Task: estimate the rVV10 result for ZrMoSe2Te2 in P-6m2.
Answer: density of electronic states g(E) within roughly 0.2 eV on either side of the Fermi level 0.613 states/eV per atom, c11 6.64 GPa, c12 82.66 GPa, c13 18.35 GPa, c33 54.24 GPa and c44 9.38 GPa

Q: What does MS2 give for Pt₂Zr₂Sr in I4/mmm?
A: The density of electronic states g(E) within roughly 0.2 eV on either side of the Fermi level is 0.533 states/eV per atom.

Q: What does GGA-PBEsol give for Co₄NiNb in F-43m (at the lattice parameters of NbRhCo₄)?
A: The density of electronic states g(E) within roughly 0.2 eV on either side of the Fermi level is 1.746 states/eV per atom, the spin polarization P close to the Fermi level is -67.61 % and the maximum local spin moment is 1.162 μB.

Q: What does GGA-PBEsol give for W₃Ti₂ in R-3m?
A: The density of electronic states g(E) within roughly 0.2 eV on either side of the Fermi level is 1.120 states/eV per atom.

Task: estimate the LDA (VWN) result for CuAuSc in Cmcm (at the lattice parameters of ScNiCu).
Answer: density of electronic states g(E) within roughly 0.2 eV on either side of the Fermi level 0.494 states/eV per atom

Q: What does TPSS give for Mn₂CaP₂ in P-3m1?
A: The density of electronic states g(E) within roughly 0.2 eV on either side of the Fermi level is 0.608 states/eV per atom, the spin polarization P close to the Fermi level is 17.31 % and the maximum local spin moment is 2.134 μB.
As measured, it has an ordered moment of 4.2 μB (single crystal, for Mn, 6 K, single-crystal neutron diffraction).

Q: What does HISS give for V2MoTe6 in C2/m (-1.5% uniaxial strain along [010]) (remark: doubtful)?
A: The density of electronic states g(E) within roughly 0.2 eV on either side of the Fermi level is 0.198 states/eV per atom.

Task: estimate the MS1 result for Ni4Au in R-3m (at 6 GPa).
Answer: density of electronic states g(E) within roughly 0.2 eV on either side of the Fermi level 1.067 states/eV per atom, spin polarization P close to the Fermi level -72.06 % and maximum local spin moment 0.826 μB

Task: estimate the mBEEF result for MoHfS₃Te in P3m1.
Answer: density of electronic states g(E) within roughly 0.2 eV on either side of the Fermi level 0.323 states/eV per atom

Task: estimate the r²SCAN result for SnGaSb in P-3m1 (uniaxial [1-100] strain of +1.5%).
Answer: density of electronic states g(E) within roughly 0.2 eV on either side of the Fermi level 0.019 states/eV per atom, strain energy per atom 1.530 meV/atom and uniaxial stress (tension positive) 1.041 GPa

Q: What does DFT-LDA give for PdPt₅ in Cmmm?
A: The density of electronic states g(E) within roughly 0.2 eV on either side of the Fermi level is 1.822 states/eV per atom.

Q: What does OFR2 give for ZnPdLaSi₂ in I-4m2?
A: The density of electronic states g(E) within roughly 0.2 eV on either side of the Fermi level is 0.249 states/eV per atom.

Q: What does vdW-DF2 give for MoWTaTi in Pmmm?
A: The density of electronic states g(E) within roughly 0.2 eV on either side of the Fermi level is 1.412 states/eV per atom, the average band velocity magnitude at E_F is 4.276 10⁵ m/s, the direction-averaged Drude plasma frequency is 7.362 eV and the direction-averaged ρλ is 4.908 10⁻¹⁶ Ω m².

Task: estimate the r²SCAN result for Ga₂InB₂As₅ in R3m (at the lattice parameters of InGa₂B₂P₅).
Answer: density of electronic states g(E) within roughly 0.2 eV on either side of the Fermi level 0.068 states/eV per atom

Task: estimate the GGA-PBEsol result for InAg₂Ta in P4mm (at the lattice parameters of ZrAg₂In).
Answer: density of electronic states g(E) within roughly 0.2 eV on either side of the Fermi level 0.478 states/eV per atom, average band velocity magnitude at E_F 5.430 10⁵ m/s, direction-averaged Drude plasma frequency 4.646 eV, ω_p (basal plane) 4.755 eV, intraband plasma frequency ω_p (E ∥ c) 4.419 eV and direction-averaged ρλ 13.33 10⁻¹⁶ Ω m²

Task: estimate the r²SCAN result for GaAu₂CdBa in I-4m2.
Answer: density of electronic states g(E) within roughly 0.2 eV on either side of the Fermi level 0.491 states/eV per atom, direction-averaged Drude plasma frequency 4.792 eV, ω_p (basal plane) 5.314 eV, intraband plasma frequency ω_p (E ∥ c) 3.524 eV, direction-averaged ρλ 15.85 10⁻¹⁶ Ω m² and in-plane ρ_0 × λ (⊥ c) 12.74 10⁻¹⁶ Ω m²

Q: What does r2SCAN+rVV10 give for WHfSe₄ in C2/m?
A: The density of electronic states g(E) within roughly 0.2 eV on either side of the Fermi level is 0.524 states/eV per atom.

Q: What does rMS-RPBEl give for GaPt₅P in P4/mmm (uniaxial [110] strain of -3%)?
A: The density of electronic states g(E) within roughly 0.2 eV on either side of the Fermi level is 0.192 states/eV per atom, the strain energy per atom is 16.00 meV/atom and the uniaxial stress (tension positive) is -11.81 GPa.

Q: What does rSCAN give for PdBaAs in P-6m2?
A: The density of electronic states g(E) within roughly 0.2 eV on either side of the Fermi level is 0.558 states/eV per atom and the average band velocity magnitude at E_F is 4.953 10⁵ m/s.

Task: estimate the DFT-LDA result for Ni₂ScSi₂ in I4/mmm.
Answer: density of electronic states g(E) within roughly 0.2 eV on either side of the Fermi level 0.688 states/eV per atom

Q: What does HSE give for Ga₂SrBaSi₂ in P4mm?
A: The density of electronic states g(E) within roughly 0.2 eV on either side of the Fermi level is 0.315 states/eV per atom.

Q: What does MS1 give for SrPd2SiAs in I4mm (on the lattice of SrPd2SiP)?
A: The density of electronic states g(E) within roughly 0.2 eV on either side of the Fermi level is 0.432 states/eV per atom.

Q: What does SCAN+rVV10 give for Cr₄TaTi in F-43m?
A: The density of electronic states g(E) within roughly 0.2 eV on either side of the Fermi level is 0.568 states/eV per atom.

Task: estimate the HSE result for Al₃GaN₃Sb in P3m1.
Answer: density of electronic states g(E) within roughly 0.2 eV on either side of the Fermi level 0.105 states/eV per atom